Computed values

Within PBE, hexagonal WO3 (P6/mmm) is found to have a volume of 15.1 Å³/atom. Experiment gives WO3 (P6/mmm) a volume of 14.99 Å³/atom (diffraction).
GeO₂ (P4₃2₁2, No. 96) was studied in PBEsol, where its volume equals 14.9 Å³/atom. In experiments on GeO2 (P42/mnm), the volume is 9.26 Å³/atom (diffraction).